Computed values

Calculations on rhombohedral BrKS3 [R3m] with r²SCAN (remark: doubtful) yield an enthalpy of formation of -0.4 eV atom⁻¹. With PBE, we obtain for rhombohedral C2SiTi [R3m] an enthalpy of formation of -0.1 eV atom⁻¹. With LDA, we obtain for Ca2MgC3N6 [C2/m] an enthalpy of formation of -1.0 eV atom⁻¹. Calculations on tetragonal AgRu3 [P4/mmm] with PET-OMAD-S (machine-learned potential) yield an enthalpy of formation of 0.4 eV atom⁻¹. With r²SCAN, we obtain for hexagonal ordered W0.5Mo0.5N [P-6m2] an enthalpy of formation of -0.4 eV atom⁻¹. With LDA, we obtain for antiperovskite BPbSc3 an enthalpy of formation of -0.6 eV atom⁻¹. With r²SCAN, we obtain for orthorhombic ordered Zr0.25Ti0.75N [Cmmm] an enthalpy of formation of -1.9 eV atom⁻¹. Calculations on epsilon-H2Ti with PBEsol yield an enthalpy of formation of -0.6 eV atom⁻¹. Experimentally, H2Ti (I4/mmm) has a formation enthalpy of -144 kJ/mol (the most negative of five values that differ by 15%). Calculations on ZrSiC2 [R3m] with PET-MAD-S 1.6+D3(BJ) (machine-learned potential) yield an enthalpy of formation of 0.0 eV atom⁻¹. With PBEsol, we obtain for cubic AsB3N4 [P-43m] an enthalpy of formation of -0.1 eV atom⁻¹. Calculations on hexagonal AlBaGa [P-6m2] with r²SCAN yield an enthalpy of formation of -0.4 eV atom⁻¹. With r²SCAN, we obtain for rhombohedral CCdS3 [R-3c] an enthalpy of formation of -0.1 eV atom⁻¹.